Calculations on Sc2InN3 (I4/mmm) with LDA yield a minimum optical phonon frequency ω_min at the Γ point (imaginary modes negative) of 134.5 cm-1. With optB88-vdW, we obtain for MnCoNi6 (P4/mmm) (biaxially strained by +1.6% in the (001) plane, cell otherwise fixed) an electronic DOS g(EF) of 1.245 states/eV per atom, a spin polarization ratio near the Fermi energy of -62.95 % and a max. atomic spin moment ms of 3.312 μ_B. With HSE06@PBE, we obtain for Sr2PtSeO6 (C2/m) (at the lattice parameters of Sr2PtTeO6) a computed band gap of 3.52 eV. Calculations on W3Ge2Si4 (Fmm2) with PBEsol yield a unit-cell edge length a of 4.584 angstrom, a b lattice parameter of 13.75 angstrom, a lattice parameter c of 7.948 angstrom, a D_calc of 10.72 g/cm^3, a mean nearest-neighbour (NN) spacing of 2.607 angstrom and a shortest W nearest-neighbour distance of 2.594 angstrom. With LDA, we obtain for SiGe (P63/mmc) a K0 of 85 GPa. As measured, NaNO2 (Imm2) has an optical gap of 3.22 eV (77 K, optical absorption onset). With PBE+D3, we obtain for NaNO2 (Imm2) a computed minimum direct band gap of 2.620 eV. Calculations on Ga4P2AsSb (R3m) (at the lattice parameters of In4P2AsSb) with HSE06 yield a computed band gap of 0.00 eV. In experiments on SiC (mixed 4H and 6H, P63mc), the Young's modulus is 440 GPa (ceramic, 1 wt% C added, 0.22 wt% O in powder, mainly 6H). In experiments on SiC (phase not stated), the shear modulus is 165 GPa, the Poisson's ratio is 0.19 (ceramic, sintered), the Vickers hardness is 2600 kgf/mm², or 25.5 GPa, the longitudinal speed of sound is 12.18 km/s (ceramic, SiC-B grade, density 3.23 g/cm3) and the transverse speed of sound is 7750 m/s, or 7.75 km/s (ceramic, ultrasonic pulse-echo). Calculations on SiC (I212121) with PET-OMat-S (machine-learned potential) yield a Voigt–Reuss–Hill shear modulus of 110.4 GPa, a polycrystalline Young's modulus (Hill) of 274.7 GPa, a ν_VRH of 0.244, an estimated Vickers hardness (empirical correlation) of 16.67 GPa, an aggregate compressional wave velocity VP of 10.46 km/s and a shear sound speed (polycrystalline) of 6.090 km/s. Calculations on LiCdCoF6 (P-31c) (nonmagnetic calculation) with HSE03 yield a computed band gap of 4.73 eV. Calculations on ScVC2 (R-3m) (-1.2% (10-10) biaxial strain) with PET-OMat-S (machine-learned potential) yield an E_strain of 4.484 meV/atom and a mean biaxial stress (tension positive) of -5.701 GPa. Calculations on GeSb2S4 (I-4m2) (at the lattice parameters of GeSb2Se4) with r2SCAN yield a mean nearest-neighbour (NN) spacing of 2.767 angstrom and an average first-shell bond length around the S site of 2.829 angstrom. With vdW-DF, we obtain for Ga3RuC4 (Immm) a computed band gap of 0.00 eV. Calculations on TlGaAlSb3 (Imm2) (on the lattice of InGaAlSb3) with SCAN yield a computed band gap of 0.00 eV. With r2SCAN, we obtain for Pt2Ni2GeSi3 (Pm) an electronic DOS in a window of about ±0.2 eV centered on the Fermi energy of 0.321 states/eV per atom. With PET-OMAD-S (machine-learned potential), we obtain for MgHgZnTe3 (Imm2) (remark: without LO-TO splitting) a highest Γ-point phonon frequency of 268 cm-1. Calculations on SrHf7 (Pmm2) (+2.25% biaxial strain in the (001) plane, other dimensions held) with SevenNet-0 (machine-learned potential) (remark: doubtful: it relaxed to a cell whose proportions differ from the given one's by over 8%) yield an E_strain of 14.01 meV/atom and a mean biaxial stress (tension positive) of 3.877 GPa.